DFT results

- silicon carbide (SiC) (P3m1, trigonal): r²SCAN volume 10 Å³/atom [experiment: SiC (27-layer polytype, R3m): volume = 10.34 Å³/atom (diffraction)]
- Cd8 Mg8 Sn1 Te32 Zn15 (P-4, tetragonal): HSEsol volume 31 Å³/atom
- Li2BeGeTe4 (I-4): r²SCAN+rVV10 volume 28 Å³/atom
- Br1 Cs1 Mg1 Te1 (P2₁/c, monoclinic): r²SCAN volume 39 Å³/atom
- Ir2Te3 (R-3c): r²SCAN volume 23 Å³/atom
- Al2 Ba1 Cl2 Ge2 Mg3 O10 (C2, monoclinic): r²SCAN volume 13 Å³/atom
- Mg2Ti5N4 (P-3m1): r²SCAN volume 12 Å³/atom
- Al2Te2Se (Cc): r²SCAN+rVV10 volume 30 Å³/atom
- B1 Cl1 S1 (P-3m1, trigonal): optB86b-vdW volume 17 Å³/atom
- Pd5Hg (C2/m): LDA volume 15 Å³/atom
- Cs2 La1 N1 O11 Th5 (P-3m1, trigonal): HSE volume 17 Å³/atom
- MgNi8Zn11Ge4 (Imm2): r²SCAN+rVV10 volume 13 Å³/atom